CaSn3S4 in Cm / r2SCAN+rVV10 / E<sub>form</sub>: -0.9 eV atom⁻¹
Ge<sub>3</sub>Te<sub>4</sub> in R-3m / r2SCAN / E<sub>form</sub>: 0.0 eV atom⁻¹
Ti<sub>4</sub>SnO<sub>10</sub> in P1, non-spin-polarized / r2SCAN / E<sub>form</sub>: -3.0 eV atom⁻¹
BiSc3S6 in P21/m / r2SCAN+rVV10 / E<sub>form</sub>: -1.7 eV atom⁻¹
HfTa<sub>3</sub>Si<sub>2</sub> in Fmm2 / r2SCAN / E<sub>form</sub>: -0.6 eV atom⁻¹
Gd3Pd5 in Cmcm / PBEsol / E<sub>form</sub>: -0.9 eV atom⁻¹
Mg<sub>4</sub>ZnO<sub>5</sub> in I4/m / HSE06+D3 / E<sub>form</sub>: -2.7 eV atom⁻¹
LiScS<sub>2</sub> in R-3m / r2SCAN+rVV10 / E<sub>form</sub>: -2.0 eV atom⁻¹
NiPd<sub>2</sub>Te<sub>2</sub> in P6<sub>3</sub>/mmc / r2SCAN+rVV10 / E<sub>form</sub>: 0.0 eV atom⁻¹
CsScS<sub>2</sub> in R-3m / r2SCAN+rVV10 / E<sub>form</sub>: -2.0 eV atom⁻¹
Ca<sub>16</sub>Al<sub>24</sub>Cr<sub>3</sub>TaO<sub>64</sub> in I-4 / r2SCAN / E<sub>form</sub>: -3.1 eV atom⁻¹
Ag<sub>3</sub>BiSe<sub>4</sub> in C2/m / r2SCANh / E<sub>form</sub>: -0.2 eV atom⁻¹
HfZr<sub>2</sub>N<sub>3</sub> in P-3m1 / r2SCAN / E<sub>form</sub>: -1.9 eV atom⁻¹
HgZn<sub>2</sub>Se<sub>2</sub>S in Cmc2<sub>1</sub> / r2SCAN+rVV10 / E<sub>form</sub>: -0.6 eV atom⁻¹
In<sub>4</sub>Te<sub>3</sub> in Pnnm / HSE06 / E<sub>form</sub>: -0.4 eV atom⁻¹; vs lab value: formation enthalpy = -235.5 kJ/mol, or -0.3487 eV/atom (powder, 298.15 K, bomb calorimetry of the reaction with Te to InTe)
PdAuIn2 in P-3m1 / r2SCAN / E<sub>form</sub>: -0.4 eV atom⁻¹
Sc<sub>2</sub>Co<sub>12</sub>Si<sub>7</sub> in P-6 / r2SCAN / E<sub>form</sub>: -0.5 eV atom⁻¹
YAg<sub>2</sub>Ga<sub>2</sub>Al<sub>7</sub>S<sub>16</sub> in C2 / HSE06 / E<sub>form</sub>: -1.1 eV atom⁻¹
Sr3ZnTa2O9 in P-3m1 / HSE06 / E<sub>form</sub>: -2.9 eV atom⁻¹
Ba3Y2O6 in Cmce / r2SCAN+rVV10 / E<sub>form</sub>: -3.3 eV atom⁻¹
Na<sub>2</sub>CuP in Cmcm / r2SCAN / E<sub>form</sub>: -0.5 eV atom⁻¹
ZnMoB<sub>4</sub>C<sub>16</sub>N<sub>16</sub> in P-3m1 / r2SCAN+rVV10 / E<sub>form</sub>: 0.2 eV atom⁻¹
BiGa<sub>7</sub>Si<sub>8</sub>O<sub>28</sub> in P1 / r2SCAN / E<sub>form</sub>: -2.5 eV atom⁻¹
ZrMn3Pd12 in P4/mmm / r2SCAN / E<sub>form</sub>: -0.5 eV atom⁻¹
Cd2Zn2TeSe3 in C2 / r2SCAN / E<sub>form</sub>: -0.7 eV atom⁻¹
NaCa<sub>3</sub>RuO<sub>6</sub> in R-3c / r2SCAN / E<sub>form</sub>: -2.5 eV atom⁻¹
La<sub>2</sub>Si<sub>3</sub>O<sub>9</sub> in P6<sub>3</sub>/m / HSE06 / E<sub>form</sub>: -3.2 eV atom⁻¹
cubic ScB<sub>12</sub> / r2SCAN+rVV10 / E<sub>form</sub>: -0.2 eV atom⁻¹
Zr<sub>2</sub>TiC<sub>2</sub> in C2/m / r2SCAN / E<sub>form</sub>: -0.8 eV atom⁻¹
Lu<sub>2</sub>Ni<sub>2</sub>Hg in Cmmm / r2SCAN / E<sub>form</sub>: -0.5 eV atom⁻¹
layered hexagonal MgMoN<sub>2</sub> / r2SCANh / E<sub>form</sub>: -1.1 eV atom⁻¹
MnZr<sub>7</sub>O<sub>16</sub> in P1 / r2SCAN / E<sub>form</sub>: -3.5 eV atom⁻¹